MgGeO3 (Pbca): theory against experiment

Highest zone-center phonon (calculated without LO-TO splitting): calculated: r²SCAN 920 cm⁻¹; HSE06 928 cm⁻¹; PET-OMAD-S (machine-learned potential) 888.6 cm⁻¹; PBEsol 890.5 cm⁻¹; CAM-B3LYP 939 cm⁻¹; rigid-ion Morse (force field) 1030 cm⁻¹ | experiment: 903 cm⁻¹ (powder, micro-Raman spectroscopy)
Band gap: calculated: HSE06 with spin-orbit coupling 4.99 eV; LDA 3.17 eV; MVS 4.25 eV; DD-RSH-CAM with spin-orbit coupling 7.14 eV; r²SCAN 3.84 eV; CAM-B3LYP 8.33 eV; r2SCAN+D3(BJ)-ATM 3.88 eV; HSE06 4.99 eV; PBEsol 3.00 eV; rev-vdW-DF2 3.16 eV | experiment: 5.68 eV (optical gap, polycrystal, 295 K, diffuse reflectance)
Static dielectric constant: calculated: r²SCAN 7.76; HSE06 7.7 | experiment: 6.8 (polycrystal, microwave dielectric measurement)